| crystal | symmetry | system | functional | remark | volume [Å³ per atom] | expt. |
|---|---|---|---|---|---|---|
| CoAsO3 | R3c | - | SevenNet-l3i5 (machine-learned potential) | - | 12.6 | - |
| Ga3PSb2 | Imm2 | - | DFT-LDA | - | 25.2 | - |
| NbV2MoS6 | R3 | biaxial ε_∥ = +0.5%, (0001) plane | BLYP | doubtful: it relaxed to a cell whose proportions differ from the given one's by over 8% | 18.7 | - |
| ordered CsSnCl1.5Br1.5 | Cm | - | r²SCAN | - | 37.5 | - |
| Li2PtGa | F-43m | - | SevenNet-0 (machine-learned potential) | - | 14.1 | volume 13.97 Å³/atom (diffraction) |
| Cs3Cl2Br | P-3m1 | - | GGA-PBE | - | 39.0 | - |
| RhCo3Pt | R3m | biaxial ε_∥ = +1.6%, (0001) plane | GGA-PBEsol | - | 12.5 | - |
| ordered MgS0.8Se0.2 | R3m | - | GGA-PBE | - | 23.8 | - |
| LaAsTe3 | P2_1/m | - | MACE-MPA-0 (machine-learned potential) | doubtful: it relaxed to a cell whose proportions differ from the given one's by over 8% | 31.0 | - |
| NbMo7N8 | P3m1 | - | GGA-PBEsol | - | 10.0 | - |
| SnPtCo2O4 | C2/m | - | GGA-PBEsol | - | 10.8 | - |
| Sn2C3Si3 | Cm | - | r²SCAN | - | 15.3 | - |
| LaMnCo | Imma | biaxial ε_∥ = -3%, (001) plane | GGA-PBE | - | 17.0 | - |
| ReMoO6 | P4mm | - | PET-OMAD-S (machine-learned potential) | - | 13.4 | - |
| NbP | I41md | - | MACE-MPA-0 (machine-learned potential) | - | 15.5 | - |
| ordered Sc0.5Al0.5N | R-3m | - | r²SCAN | - | 9.9 | - |
| K4Fe2O5 | P2_1/c | - | PBE+U | - | 17.5 | - |
| Zr2W2C3 | R3m | biaxial ε_∥ = -0.5%, (0001) plane | r²SCAN | - | 12.6 | - |
| In3Ga3WO12 | R3 | - | PET-OMAD-S (machine-learned potential) | - | 11.3 | - |
| MnFe2Al | I4/mmm | - | GGA-PBEsol | - | 10.9 | - |
| InSn2N | P63/mmc | - | WC | - | 20.8 | - |
| VNbCSi | R3m | -1.5% biaxial strain in the (0001) plane | PET-OMat-S (machine-learned potential) | - | 12.8 | - |
| Bi2NiAlO6 | P4/mmm | - | GGA-PBE | - | 11.0 | - |
| CuAu-ordered Ga2PAs | P-4m2 | +0.5% uniaxial strain along [001] | GGA-PBEsol | - | 21.4 | - |